crystal  symmetry  case  method  remark  top zone-centre optical mode [cm^-1]  experiment
ordered GaTe0.5Se0.5  -  free-standing 2D crystal  DFT (PBEsol)  without LO-TO splitting  297  -
wurtzite CdS  -  -  r2SCAN+SOC  without LO-TO splitting  295  CdS (F-43m): highest zone-centre phonon = 246 cm⁻¹ (film, 4.1 nm, 100 K, in situ resonant Raman)
S3 Sb2  No. 166  +2.4% equibiaxial strain in (0001), other strain components zero  PBE+D3(BJ)  without LO-TO splitting  271  -
Ge1 N8 Si4 Ti1  No. 82  -  PET-OMat-S (machine-learned potential)  without LO-TO splitting  882  -
ordered Hf0.5Zr0.5C  No. 166  (0001)-plane biaxial strain: +1%  DFT (PBEsol)  without LO-TO splitting  670  -
cubic SrZrO3  Pm-3m  -  DFT (PBEsol)  without LO-TO splitting  570  -
Al6 Ta1 Ti1  No. 65  -  PET-MAD-S 1.6 (machine-learned potential)  without LO-TO splitting  373  -
Mo3 S4 Se2  -  free-standing 2D crystal, under an in-plane biaxial strain of -1%  SevenNet-0 (machine-learned potential)  without LO-TO splitting  422  -
O1 Zn1  -  +1% strain along the [11-20] axis, no transverse cell relaxation  Tersoff (force field)  without LO-TO splitting  665  unstrained O1 Zn1 (P63mc): highest zone-centre phonon = 551.7 cm⁻¹ (single crystal, 10 K, inelastic neutron scattering)
Cd1 Cu2 Ge1 Se4  No. 121  -  SevenNet-l3i5+D3(BJ) (machine-learned potential)  without LO-TO splitting  259  Cd1 Cu2 Ge1 Se4 (Pmn21): highest zone-centre phonon = 277 cm⁻¹ (powder, 295 K, micro-Raman)
BN  P63/mmc  -  DFT (LDA)  without LO-TO splitting  1419  highest zone-centre phonon = 1370 cm⁻¹ (hexagonal, Lorentz oscillator parameters from literature infrared data)
LaYAlGaO6  R3  -  SevenNet-0+D3(BJ) (machine-learned potential)  without LO-TO splitting  713  -
Nb1 O2 P1 Ta2  No. 6  -  SevenNet-l3i5 (machine-learned potential)  doubtful: it relaxed to a cell whose proportions differ from the given one's by over 8%; without LO-TO splitting  557  -
Ga2PAs  P3m1  +2.4% biaxial strain in the (0001) plane  GFN1-xTB (tight binding)  without LO-TO splitting  296  -
LaAlO3  I4/mcm  -1.5% uniaxial strain along [001]  DFT (PBE)  without LO-TO splitting  743  -
B8 BaO  -  (0001)-plane biaxial strain: -1%  DFT (r2SCAN)  without LO-TO splitting  439  unstrained BaO (Fm-3m): highest zone-centre phonon = 146 cm⁻¹ (infrared TO mode)
Co3 Fe4 Ni1  No. 123  -  EAM (force field)  without LO-TO splitting  318  -
Ba1 O6 Sr1 Ti2  No. 99  [100] axis strained uniaxially by +2.4%  rigid-ion Morse (force field)  without LO-TO splitting  694  -
Ga1 N1  -  -  DFT (LDA)  without LO-TO splitting  699  highest zone-centre phonon = 692 cm⁻¹ (300 K, inelastic x-ray scattering)
ordered Cd0.8Hg0.2S  No. 8  -  Stillinger-Weber (force field)  without LO-TO splitting  378  -
C1 Ge1 Sn1 V1  No. 25  -  MACE-MPA-0 (machine-learned potential)  doubtful: it relaxed to a cell whose proportions differ from the given one's by over 8%; without LO-TO splitting  480  -
Hf1 N2 Ru1  No. 187  -  PET-OMat-S (machine-learned potential)  without LO-TO splitting  417  -
HfZrS4  P-3m1  at 1 GPa  PBE+D3(BJ)  without LO-TO splitting  350  -
romarchite (SnO)  -  +2% equibiaxial strain in (001), other strain components zero  DFT (LDA)  without LO-TO splitting  436  -